Calculated properties

When Al₆C₃P₂ (R3̄m, #166) is calculated with GGA-PBE, the volume is 15 Å³ per atom.

When TiSiO₄ (Cmmm, #65) ((010)-plane biaxial strain: -0.75%) is calculated with GGA-PBE, the volume is 9 Å³ per atom.

When TaMo3S5Se3 (P3m1) (+1% biaxial strain in the (0001) plane) is calculated with r2SCAN+D3(BJ), the volume is 20 Å³ per atom.

When SnReS₂Se₂ (P3m1, #156) is calculated with PBE+D3(BJ), the volume is 21 Å³ per atom.

When K3AgO2 (Pn-3m) (at 4 GPa) is calculated with GGA-PBEsol, the volume is 18 Å³ per atom. In experiments on K3AgO2 (P212121) at ambient pressure, the volume is 21.24 Å³/atom (diffraction).

We ran GGA-PBEsol on NaLiV₂Se₄ (P2/m, #10) (ε_[001] = +0.75%, uniaxial) and found that its volume is 19 Å³ per atom.

We ran DFT-LDA on Hf₅Nb₃ (Pm, #6) (external pressure of 10 GPa) and found that its volume is 18 Å³ per atom.

We ran PET-MAD-S 1.6 (machine-learned potential) on beta-Si₃N₄ (P6₃/m, #176) and found that its volume is 10 Å³ per atom. Measurements on it find a volume of 10.40 Å³/atom (295 K, diffraction).

We ran GFN1-xTB (tight binding) on GeSi₃C₄ (Cm, #8) and found that its volume is 12 Å³ per atom.

We ran GGA-PBE on InGaSbAs (R3m, #160) and found that its volume is 30 Å³ per atom.

We ran DFT-LDA on L10 AuCu and found that its volume is 14 Å³ per atom. In experiments on AuCu (P4/mmm), the volume is 14.39 Å³/atom (diffraction).

When Sb (Fm3̄m, #225) is calculated with PBE+D3(BJ), the volume is 26 Å³ per atom. In experiments on it, the volume is 24.49 Å³/atom (diffraction).